DFT results

compound, space group, system, method, remark, computed band gap [eV], experiment
BaHgBO3, C2/m, -, HSE06+D3, -, 3.7, -
YBi2O3Cl3, "C2/m, no. 12", -, DD-RSH-CAM with spin-orbit coupling, -, 4.9, -
Pr4O5Se, "Cm, no. 8", -, DFT-HSE06, 4f levels left out, 4.1, -
CsAsS2O8, "P1, no. 1", -, r²SCAN+rVV10, -, 5.2, -
Li2VOF5, "Imm2, no. 44", -, DFT-HSE06, -, 5.1, -
RbMgSb, P4/nmm, -, DFT-HSE06, -, 1.6, -
KScSeS, "P2/m, no. 10", -, DFT-HSE06, -, 2.4, -
LiCl, P63mc, -, DFT-HSE06, -, 7.4, "LiCl (NaCl structure, Fm-3m): band gap = 9.4 eV"
LuPd2Cd, "Fm-3m, no. 225", -, DFT-r2SCAN, -, 0.0, -
Sc2BCl2, "P-3m1, no. 164", -, r²SCAN+rVV10, -, 0.0, -
AuGaGeSe4, I-4, -, DFT-HSE06, -, 1.6, -
Ba2CuSbF2, "P63/mmc, no. 194", -, DFT-HSE06, -, 1.1, -
LiSbO2, C2/c, -, DFT-HSE06, -, 2.9, -
ScTeCl, Pmmn, -, DFT-HSE06, -, 1.0, -
Zn2SeCl2, "I-4m2, no. 119", -, G0W0 with spin-orbit coupling, -, 4.3, -
La3Ge6N11, "P4bm, no. 100", -, DFT-HSE06, -, 4.2, -
Zr3Si2, "P4/mbm, no. 127", -, DFT-r2SCAN, -, 0.0, -
LiLuF4, "I4/mcm, no. 140", -, DFT-HSE06, -, 9.5, "LiLuF4 (scheelite, I41/a): band gap = 10.4 eV (single crystal)"
AgTe, "P21/c, no. 14", start: r²SCAN, GW (G0W0 from r²SCAN), -, 0.9, "AgTe (orthorhombic, Pnma): band gap = 0.73 eV"
BaBeAlI7, "P1, no. 1", -, DFT-HSE06, -, 3.7, -
Ni3In2Se2, R-3m, -, DFT-HSE06, -, 0.0, -
RhSbTe, "P213, no. 198", -, evGW0, -, 0.9, -
Sc2Se3, "R-3m, no. 166", -, DFT-HSE06, -, 2.1, Sc2Se3 (Fddd): band gap = 2.13 eV
Li3Sb(BO3)2, "P21/c, no. 14", -, GW (G0W0 from r²SCAN), -, 4.5, -
KNi2S3, "R-3m, no. 166", -, DFT-HSE06, -, 1.4, -
Rh3Te4, "Cmce, no. 64", -, r²SCAN+rVV10, -, 0.0, "Rh3Te4 (Cr3S4 type, C2/m): band gap = 0 eV (metallic, no gap)"
Li2HgAl, "F-43m, no. 216", -, DFT-r2SCAN, -, 0.0, -
K2O2, "P-62m, no. 189", -, DFT-HSE06, -, 4.2, -
TeSeO4, "P42/m, no. 84", -, DFT-HSE06, -, 4.9, -
TmAg2AsS4, "Cm, no. 8", -, r²SCAN+rVV10, 4f levels left out, 0.4, -
KLiAl2Sb2, "P-6m2, no. 187", -, DFT-HSE06, -, 0.6, -
CaCl2-type PtO2, -, -, DFT-HSE06, -, 2.0, "PtO2 (P-3m1): band gap = 1.8 eV (nanostructure, quoted from Jin et al.)"